Simulation summary

SrCaPt2Mg (Imm2), on the lattice of SrCaPt2Ga by rev-vdW-DF2 → density of states N(E) averaged over approximately E_F ± 0.2 eV 0.408 states/eV per atom
BaLaCuO₄ (I4mm, tetragonal), (001) plane strained biaxially by +3% by PBEsol+DMFT → largest local d moment surviving at long times in the paramagnet 0.150 μB, largest instantaneous d-electron local moment 0.936 μB, m*/m_band 1.365
hexagonal Fe₃Sn, uniaxial strain ε = -1% along [11̄00] by HSE12 → net magnetization 2.23 μB/atom [expt.: unstrained Fe3Sn (P63/mmc): saturation moment per atom 1.7 μB (single crystal, 2 K, SQUID magnetometry)]
SnGeSi6 (Pmm2), at 1 GPa by HSE06 hybrid DFT (remark: without LO-TO splitting) → maximum zone-center phonon frequency (no LO-TO splitting) 500 cm-1
NiS₂ (Pnnm, orthorhombic) by WC (remark: doubtful: it includes the strain energy of another functional's geometry) → ΔH_f -0.35 eV atom⁻¹ [expt.: NiS2 (phase not stated): formation enthalpy -140 kJ/mol (298 K, from rhombic sulfur)]
Hf₂N₂S (P3̄m1, trigonal), pressure: 4 GPa by r2SCAN meta-GGA → change in cell volume -2.089 %
Hf₂ZrAu₃Ag₃Zn₃ (Imm2, orthorhombic) by optPBE-vdW → ΔH_f -0.27 eV atom⁻¹
PtPbF₆ (R3̄, rhombohedral) by optB88-vdW → computed minimum direct energy gap 2.432 eV
Cs₂NaLiS₂ (P4̄m2, tetragonal) by DFT (PBEsol) → softest optical mode frequency at q = 0 (negative if unstable) 53.52 cm-1, direction-averaged optical dielectric constant 4.138, n_avg (long-wavelength limit, mean over directions) 2.034, refractive index difference n_e − n_o -0.024
OsB (Immm) by r2SCAN meta-GGA → ρ_calc 15.90 g/cm3, average nearest-neighbour interatomic distance 1.988 Å, a 2.923 Å, b-axis lattice constant 4.972 Å, unit cell dimension c 5.780 Å, mean bond length between the Os site and its 6 nearest neighbours 2.208 Å
rhombohedral CdSnO₃, uniaxial strain ε = +0.75% along [112̄0] by r2SCAN meta-GGA (remark: without LO-TO splitting) → maximum zone-center phonon frequency (no LO-TO splitting) 620 cm-1
CsRbLi2HfSe4 (P2) by N12-SX → computed minimum direct energy gap 3.763 eV